Simulation summary

r2SCAN+rVV10 run on FeBr₂, isolated sheet finished: density of states within about 0.2 eV of the Fermi level = 0.841 states/eV per atom, spin polarisation near the Fermi level = -100 %, largest spin moment on one atom = 3.580 μB
DFT-PBEsol run on AgAuTl2O4 [P-6m2] (remark: doubtful) finished: density of states within about 0.4 eV of the Fermi level = 0.172 states/eV per atom
DFT-PBE run on ScNb [P-3m1], 2 + 2 superlattice finished: density = 5.509 g/cm³, mean distance to the nearest neighbour = 3.029 Å, lattice constant a = 3.071 Å, lattice constant c = 10.18 Å, mean distance from Sc to its 12 nearest neighbours = 3.123 Å, mean distance from Nb to its 12 nearest neighbours = 3.050 Å
PBE+SOC run on ordered SnSSe₀.₂₅Te₀.₇₅ [No. 8] finished: density of states within about 0.4 eV of the Fermi level = 0.215 states/eV per atom
rev-vdW-DF2 run on ordered Hf₀.₂₅Zr₀.₂₅Ti₀.₅Ge [No. 25], superlattice period 2 + 2 finished: density of states within about 0.4 eV of the Fermi level = 0.529 states/eV per atom
DFT-PBEsol run on ordered Hf₀.₅Zr₀.₅O₂ [No. 51], superlattice period 2 + 2 finished: mean distance from Hf to its 6 nearest neighbours = 2.073 Å
SevenNet-0 (machine-learned potential) run on SbNbCS [No. 44] (remark: doubtful: it relaxed to a cell whose proportions differ from the given one's by over 8%) finished: bulk modulus = 58 GPa
DFT-PBE run on Fe₂NiB₃ [No. 63] finished: volume = 7.9 Å³/atom
DFT-PBEsol run on BiRuO₃ [No. 161] (remark: doubtful) finished: density of states within about 0.4 eV of the Fermi level = 0.577 states/eV per atom
GLLB-SC run on ordered Al₀.₅Ga₀.₅P [No. 115], superlattice period 3 + 3 finished: hole mass (harmonic mean over directions) = 0.325 m_e
PBE+D3(BJ) run on ZrSSe, isolated sheet finished: ionization potential = 5.76 eV
DFT-HSE06 run on MnCrN2F2 [Cmmm], 1 + 1 superlattice finished: calculated band gap = 0.00 eV
AM05 run on ordered ZrS₁.₅Te₀.₅ [No. 5] (remark: doubtful: it includes the strain energy of another functional's geometry) finished: formation energy = -0.98 eV/atom
PET-OMat-S (machine-learned potential) run on ordered In₀.₅Ga₀.₂₅Al₀.₂₅Sb₀.₅As₀.₅ [No. 1], superlattice period 2 + 2 finished: bulk modulus = 46 GPa
PET-OMat-S (machine-learned potential) run on TiSSe, isolated sheet (remark: doubtful: it includes the strain energy of another functional's geometry) finished: formation energy = -1.21 eV/atom
MACE-MPA-0 (machine-learned potential) run on ScInGa₂O₆ [No. 164], superlattice period 1 + 1 finished: formation energy = -2.36 eV/atom
r2SCAN+SOC run on ZrMoGe₂Si₂ [No. 38] (remark: doubtful: it includes the strain energy of another functional's geometry) finished: formation energy = -0.22 eV/atom
PBE0@PBE run on HfSiO₄ [No. 65] finished: calculated band gap = 4.51 eV [measured: HfSiO4 (amorphous): band gap 6.0 eV]
PBE+D3(BJ) run on WSTe, isolated sheet (remark: doubtful) finished: ionization potential = 4.36 eV
DFT-HSE06 run on MoS₂, isolated sheet, 180°-twisted bilayer, S-on-S stacking finished: electron affinity = 4.01 eV
DFT (LDA) run on ScN [Fm-3m] finished: density of states within about 0.4 eV of the Fermi level = 0.045 states/eV per atom
DFT-PBEsol run on Hf2ZrCBN [Pc], 2 + 2 superlattice finished: volume = 12.5 Å³/atom
r2SCAN+D4 run on BiSbTe₃, isolated sheet, 180°-twisted bilayer, Te-on-Te stacking (remark: doubtful) finished: ionization potential = 5.01 eV
DFT-PBE run on ordered Zn₀.₅Cd₀.₅Se [No. 156] finished: calculated band gap = 0.62 eV [measured: Zn0.5Cd0.5Se (alloy, F-43m): band gap 2.1 eV (experimental value quoted from Adachi's 2009 compilation)]